{"formula": "HgZnTe2", "sg": "P3m1", "case": "+1.5% biaxial strain in the (0001) plane", "xc": "Stillinger-Weber (force field)", "volume [Å³ per atom]": 31.4}
{"formula": "CsCl-type LaZn", "sg": "Pm-3m, No. 221", "case": "(111) biaxial strain, ε = -3%", "xc": "r²SCAN", "volume [Å³ per atom]": 25.3, "expt.": "unstrained LaZn (Pm-3m): volume 26.37 Å³/atom (diffraction)"}
{"formula": "ZrSi2O6", "sg": "C2, No. 5", "xc": "PET-OMat-S (machine-learned potential)", "volume [Å³ per atom]": 16.4}
{"formula": "Ti2CN", "sg": "P4/mmm, No. 123", "xc": "GFN1-xTB (tight binding)", "volume [Å³ per atom]": 9.5}
{"formula": "NbW2Si6", "sg": "Fmmm, No. 69", "case": "uniaxial strain ∥ [001]: +2%", "xc": "GGA-PBEsol", "volume [Å³ per atom]": 13.9}
{"formula": "Co3NiSi8", "sg": "I4/mmm, No. 139", "xc": "PET-OMat-S (machine-learned potential)", "volume [Å³ per atom]": 12.8}
{"formula": "titanium(III) oxide", "sg": "R-3m, No. 166", "case": "at 1.5 GPa", "xc": "GFN1-xTB (tight binding)", "remark": "doubtful: it relaxed to a cell whose proportions differ from the given one's by over 8%", "volume [Å³ per atom]": 19.8, "expt.": "Ti2O3 (R-3c) at ambient pressure: volume 10.44 Å³/atom (diffraction)"}
{"formula": "ordered Hf0.25Zr0.75Se2", "sg": "P-3m1, No. 164", "case": "(0001) biaxial strain, ε = +1.5%", "xc": "r²SCAN+rVV10", "volume [Å³ per atom]": 26.1}
{"formula": "PtNiGeSi", "sg": "Pmc21", "xc": "GGA-PBEsol", "volume [Å³ per atom]": 14.0}
{"formula": "B1 sodium iodide", "case": "(110) biaxial strain, ε = +2.4%", "xc": "GGA-PBEsol", "volume [Å³ per atom]": 33.6, "expt.": "unstrained NaI (Fm-3m): volume 33.90 Å³/atom (diffraction)"}
{"formula": "indium(III) telluride", "sg": "P3m1, No. 156", "xc": "DFT-LDA", "volume [Å³ per atom]": 35.7, "expt.": "In2Te3 (F-43m): volume 35.18 Å³/atom (diffraction)"}
{"formula": "hafnium disilicide", "sg": "P6/mmm, No. 191", "xc": "MACE-MPA-0 (machine-learned potential)", "volume [Å³ per atom]": 16.9, "expt.": "HfSi2 (Cmcm): volume 16.23 Å³/atom (diffraction)"}